First-principles data

According to DD-RSH-CAM, C2H4N2O2 [P21/c] (at 1.5 GPa) has a calculated Eg of 6.9 eV.
At the DFT-HSE06 level, Cd2Pb4O4BrCl3 [P1] (+1.5% biaxial strain in the (010) plane, other dimensions held) shows an effective mass of electrons of 0.47 m₀.
At the DFT-HSE06 level, Au5Nb [Cmmm] (+2% biaxial strain in the (001) plane) shows an average DOS within approximately ±0.2 eV of the Fermi level of 0.541 states/eV per atom, a strain energy per atom of 3.168 meV per atom and an avg. in-plane stress (+ = tension) of 1.393 GPa.
According to DFT-r2SCAN, Ni2Nb [I4/mmm] has a unit cell dimension a of 3.160 angstrom, a length of lattice vector c of 7.807 angstrom, a calculated density of 8.961 g/cc and a mean NN distance of 2.584 angstrom.
Experimentally, unstrained MoO3 (Pnma) has a volume of 12.69 Å³/atom (diffraction). According to r2SCAN+rVV10, molybdic anhydride-II (-0.5% biaxial strain in the (001) plane) has a volume of 12 Å³/atom.
According to DFT-r2SCAN, Ru2PtCuCo2Si6 [Pm] has an average nearest-neighbor distance at the 8-coordinate Ru site of 2.491 angstrom.
According to DFT-PBEsol, Ru3MnHf2 [R-3m] has an E_form of -0.4 eV atom⁻¹.
At the HSE12s level, Sc3InN4 [Imm2] (on the lattice of GaSc3N4) shows a calculated Eg of 2.8 eV.
As measured, unstrained SnCo2Mn (L2_1, Fm-3m) has an ordered moment of 3.6 μB (for Mn). According to DFT-HSE06, Heusler SnCo2Mn (+1.5% biaxial strain in the (111) plane) has an average DOS within approximately ±0.2 eV of the Fermi level of 0.612 states/eV per atom, a spin polarization around the Fermi energy of -55.22 % and a largest local magnetic moment (spin contribution) of 3.835 μB.
When CaV2O6 (C2/m) is measured, the formation enthalpy is -2329 kJ/mol (298 K, Kubaschewski's thermochemical tables). At the DFT (LDA) level, CaV2O6 (calcium metavanadate) [P-31m] (remark: doubtful: it includes the strain energy of another functional's geometry) shows an E_form of -2.9 eV atom⁻¹.
According to OFR2, MnFe2Al3 [Cmmm] (at 8 GPa) has a volume of 11 Å³/atom.
According to DFT-HSE06, rock-salt TaC [Fm-3m] (+1.6% uniaxial strain along [110], other dimensions held) has a calculated Eg of 0.0 eV.
According to mBJ, SnBa3S4 [P4/mmm] has a calculated Eg of 1.5 eV.
At the DFT-PBEsol level, simple cubic Bi [Pm-3m] shows an average DOS within approximately ±0.2 eV of the Fermi level of 0.538 states/eV per atom and a mean carrier speed at the Fermi energy of 17.16 10⁵ m/s.
According to DFT-PBEsol, IrSbP [P21/c] (+1.6% biaxial strain in the (001) plane, other dimensions held) has a hole eff. mass (directional harmonic avg.) of 0.430 m₀, a strain energy per atom of 11.92 meV per atom and an avg. in-plane stress (+ = tension) of 6.291 GPa.
At the LC-ωPBE level, MgGa2SiAs4 [Aem2] shows a calculated Eg of 5.6 eV.
According to vdW-DF2, NbAlPb2O6 [Fm-3m] (on the lattice of Ba2AlNbO6) has a VRH Poisson's ratio of 0.280, a polycrystalline P-wave velocity of 5.286 km/s, a transverse wave speed cT in a polycrystalline solid of 2.924 km/s and a Debye temperature from elastic constants of 406.6 K.
At the DFT-HSE06 level, Hg3MgSe4 [Fmm2] shows a calculated Eg of 0.8 eV.
According to SCAN+rVV10, CaWO3 [P21/c] (remark: doubtful: it includes the strain energy of another functional's geometry) has an E_form of -2.4 eV atom⁻¹.
At the DFT-r2SCAN level, GaTiMoC [P-3m1] (on the lattice of MoCrGaC) shows an average DOS within approximately ±0.2 eV of the Fermi level of 0.284 states/eV per atom.
According to PET-MAD-S 1.6 (machine-learned potential), Ag2Pd5Sb [I4/mmm] has a bulk elastic modulus of 130 GPa.
According to BLYP, Ga7P3As4 [R3m] has an effective mass of electrons of 0.06 m₀.
At the DFT-r2SCAN level, K2CdZnF6 [Fm-3m] shows a volume of 15 Å³/atom.
According to sX-LDA, LiPd2Sb [Fm-3m] (on the lattice of YPd2Sb) has an average DOS within approximately ±0.2 eV of the Fermi level of 0.365 states/eV per atom and a mean carrier speed at the Fermi energy of 8.843 10⁵ m/s.
According to DFT-PBEsol, SnAlPt2Ca [P4/nmm] (-1% uniaxial strain along [110]) has an average DOS within approximately ±0.2 eV of the Fermi level of 0.543 states/eV per atom, a strain energy per atom of 0.282 meV per atom and an applied uniaxial stress (σ > 0 for tension) of -0.562 GPa.
According to PET-OMat-S (machine-learned potential), CrMg2AuN [P4/mmm] (remark: not the ground state) has a volume of 14 Å³/atom.
At the BEEF-vdW level, GaS2 [P-1] shows an E_form of -0.5 eV atom⁻¹.
According to PET-OMat-S (machine-learned potential), SnGe7SeTe7 [Cm] has a lowest ω_opt(Γ) (< 0 if imaginary) of 37.38 cm^-1.
According to DFT-PBEsol, NiCoV2Si2 [P-4m2] (-1% biaxial strain in the (001) plane) (remark: doubtful) has a magnetic moment per atom of 0.0 μB per atom.
At the MACE-MPA-0 (machine-learned potential) level, SnIn4Ca5 [P4/mmm] shows an elastic constant C44 of 28.18 GPa, a VRH Poisson's ratio of 0.253, a polycrystalline P-wave velocity of 3.573 km/s, a transverse wave speed cT in a polycrystalline solid of 2.054 km/s and a Debye temperature from elastic constants of 221.3 K.
At the GLLB-SC level, SnY2Te4 [Cm] (at 0.5 GPa) shows a hole eff. mass (directional harmonic avg.) of 0.728 m₀.
According to vdW-DF2, CrRbTeO6 [P312] has an E_form of -1.6 eV atom⁻¹.